formula; space group; case; method; result; experiment
Ti5In4Ga; P4/mmm; -3% uniaxial strain along [110]; PET-OMat-S (machine-learned potential); "E(ε) − E(0) 4.416 meV per atom; uniaxial stress σ (positive in tension) -2.499 GPa"; -
c-Hf3N4; -; +2.4% uniaxial strain parallel to [111]; HSE06; calculated Eg 1.96 eV; unstrained Hf3N4 (I-43d): band gap 1.8 eV (at an unstated temperature, by x-ray absorption and emission)